Computed values

At the HSE level, orthoferrite FeO3Tb (remark: of the electrons alone, at long wavelengths) shows a n of 2.24 and a refractive index anisotropy (Δn) of 0.0476.
According to HSE06, corrected for spin-orbit coupling, Ag7PbP3S12 (P21/c) (remark: it relaxed far from the starting structure) has a ΔHf of -0.30 eV/atom.
At the GGA-PBEsol level, ScAg2 (I4/mmm) shows a ΔHf of -0.34 eV/atom.
According to HSE06+D3, GeIn2Na2Se6 (Cc, #9) has a computed smallest valence-to-conduction band separation at the same k-point of 2.34 eV. In the lab, it shows a band gap of 2.47 eV (monoclinic).
According to GGA-PBEsol, IK (Fm-3m, #225) has an average volume per atom of 43.0 Å³/atom. Experiment gives it a volume of 43.78 Å³/atom (diffraction).
According to HSE06, corrected for spin-orbit coupling, IIn (Cmcm, #63) has a computed smallest valence-to-conduction band separation at the same k-point of 1.77 eV.
According to optB86b-vdW, wolframite-type MgWO4 (P2/c) has a stiffness matrix element C33 of 280 GPa, a stiffness matrix element C44 of 75.6 GPa and a stiffness matrix element C66 of 45.4 GPa.
According to AM05, FO5PbSeV (Pbca, #61) has an average volume per atom of 14.8 Å³/atom. Experiment gives it a volume of 14.46 Å³/atom (293 K, diffraction).
At the r²SCAN level, spinel ZnFe2O4 (Fd-3m) shows a ΔHf of -1.65 eV/atom. In experiments on ZnFe2O4 (Fd-3m), the formation enthalpy is -1188.1 kJ/mol (franklinite, 298.15 K).
According to vdW-DF2, InTe (Fm-3m, #225) (remark: without LO-TO splitting) has an ω_max(Γ) of 53 cm-1.
According to HSE, AlB2-type ScB2 (P6/mmm) has an average volume per atom of 10.0 Å³/atom. Measurements on it find a volume of 10.08 Å³/atom (diffraction).
At the r²SCAN+rVV10 level, Heusler Co2GaV shows an energy of cohesion of 4.82 eV/atom.
At the r²SCAN level, NTb (Fm-3m, #225) shows a unit cell dimension a of 4.926 Å. In experiments on it, a = 4.933 Å (NaCl type).
According to revPBE, mullite-type BiMn2O5 has a bulk modulus of 116 GPa. In the lab, it shows a bulk modulus of 138 GPa (synchrotron powder XRD in diamond anvil cell).
At the GGA-PBEsol level, ClO3PbV (Pnma, #62) shows a unit cell dimension a of 10.087 Å, a lattice constant b of 5.247 Å and a lattice parameter c of 7.114 Å. Experiment gives it a = 10.058, b = 5.289, c = 7.187 Å (single crystal, 298 K, single-crystal X-ray diffraction, on the paper's own axes).
According to GGA-PBE, beta-BH4K has a computed smallest valence-to-conduction band separation at the same k-point of 6.13 eV.
At the SCAN level, B3NO10Pb3 (Pnma, #62) shows an average volume per atom of 13.5 Å³/atom. As measured, it has a volume of 13.46 Å³/atom (293 K, diffraction).
According to PET-MAD (a learned potential that was trained on r²SCAN), at its own relaxed structure and not DFT's, cotunnite-type SrH2 (Pnma) has an average volume per atom of 14.9 Å³/atom. Measurements on it find a volume of 14.93 Å³/atom (293 K, diffraction).
According to r²SCAN+D3, M-type hexaferrite Fe12O19Pb (remark: D3 may have made this false) has a ΔHf of -1.66 eV/atom.
At the BLYP level, wurtzite CdS (remark: the highest of several in any direction) shows a longitudinal optical phonon frequency at the Γ point of 266 cm-1. Experimentally, it has a zone-centre LO phonon of 305 cm⁻¹ (wurtzite, A1, approximate).
At the r²SCAN+rVV10 level, skutterudite CoSb3 (remark: without LO-TO splitting) shows an ω_max(Γ) of 274 cm-1. In the lab, CoSb3 (Im-3) shows a highest zone-centre phonon of 275 cm⁻¹ (skutterudite, highest infrared-active F_u mode, far-infrared spectroscopy).
At the revPBE level, orthorhombic GaLaO3 shows a ΔHf of -2.48 eV/atom.
At the r²SCAN level, In3Pd2 (P-3m1, #164) shows a unit cell dimension a of 4.550 Å and a lattice parameter c of 5.574 Å. Experiment gives it a = 4.535, c = 5.512 Å (D5_13).
At the r²SCAN+D4 level, L12 NbRh3 shows a unit cell dimension a of 3.856 Å. In experiments on NbRh3 (Pm-3m), a = 3.857 Å (diffraction).